Simulation summary

AgAlSe2 (space group P3m1, trigonal), (0001) biaxial strain, ε = -0.5%
functional: B3PW91
calculated smallest direct gap: 2.198 eV
experimental value: unstrained AgAlSe2 (I-42d): band gap = 2.7 eV (powder, diffuse reflectance)